Calculations on C3H6WN2O6 (space group P21/m) with GW (G0W0@r2SCAN) yield a calculated Eg^dir of 6.387 eV.
Calculations on triclinic SnIn₅Sb₂AsTe (space group P1, #1) (+2% biaxial strain in the (001) plane) with r2SCAN yield a lattice parameter along the a axis of 6.633 angstrom, a b-axis lattice constant of 8.111 angstrom, a c-axis length of 7.863 angstrom, a D_calc of 5.393 g cm⁻³, a mean NN distance of 2.770 angstrom and a shortest bond length from Sb to its first coordination sphere of 2.850 angstrom.
Calculations on monoclinic VCsSe₂ (space group C2/c, #15) (spins alternating (110) planes) with LDA yield an average DOS within approximately ±0.4 eV of the Fermi level of 0.595 states/eV per atom and a maximum local spin moment of 0.525 μB.
Calculations on AlN (space group F-43m) (at 6 GPa) with LAK yield a CBM effective mass of 0.38 m_0.
Calculations on karrooite (Ti₂MgO₅) (space group Cmcm, #63) (+1.8% shear strain between [010] and [100]) with PBEsol yield a hole effective mass mh* harmonically averaged over directions of 1.050 m_0, a strain energy of 0.585 meV atom⁻¹ and a stress in shear of 0.921 GPa.
Calculations on orthorhombic La₄HF₃Cl₈ (space group Imm2, #44) with MACE-MPA-0+D3(BJ) (machine-learned potential) yield an atomic volume of 23.5 A^3/atom.
Calculations on cubic Ge₆SiO₈ (space group F4̄3m, #216) with PBEsol yield a formation energy of -1.52 eV atom⁻¹.
Calculations on trigonal LuY₂La₃O₉ (space group P3m1, #156) with PBEsol (remark: doubtful) yield a hole effective mass mh* harmonically averaged over directions of 4.157 m_0.
Calculations on tetragonal AgCo₂Ta₂ (space group P4/mbm, #127) with PET-OMat-S (machine-learned potential) yield a formation energy of -0.07 eV atom⁻¹.
Calculations on tetragonal Ir₂MoTiY (space group I4̄m2, #119) with TM yield an atomic volume of 19.0 A^3/atom.
With vdW-DF-C09, we obtain for hexagonal Ni₅Sc (space group P6/mmm, #191) (remark: doubtful: the smearing may have much effect on the result) a net magnetic moment μ of 0.00 μB per atom.
With r2SCAN, we obtain for Cs2HgSe2 (space group C2/m) an atomic volume of 44.3 A^3/atom. In the lab, Cs2HgSe2 (Pbam) shows a volume of 39.83 Å³/atom (100 K, diffraction).
With r2SCAN, we obtain for monoclinic AuKH₂S₂ (space group Pm, #6) an atomic volume of 19.9 A^3/atom.
With PBEsol, we obtain for orthorhombic ordered Mg₁.₅Zn₀.₅Au (space group Cmmm, #65) (-2% uniaxial strain along [010]) an atomic volume of 17.1 A^3/atom.
With PBEsol, we obtain for ZnGaSnSb3 (space group Imm2) a Debye temperature derived from elastic moduli of 220.5 K.
With LDA, we obtain for Sc3TiN2 (space group P63/mmc) (at 6 GPa) an average DOS within approximately ±0.4 eV of the Fermi level of 0.731 states/eV per atom.